Simulation summary

As measured, Mg2P2O7 (C2/m) has a volume of 10.69 Å³/atom (diffraction). Calculations on beta-Mg2P2O7 in C2/m with DFT-r2SCAN yield a volume per atom of 10.7 Å3/atom.
With DFT-r2SCAN, we obtain for In7HoK in P4/mmm a volume per atom of 27.9 Å3/atom.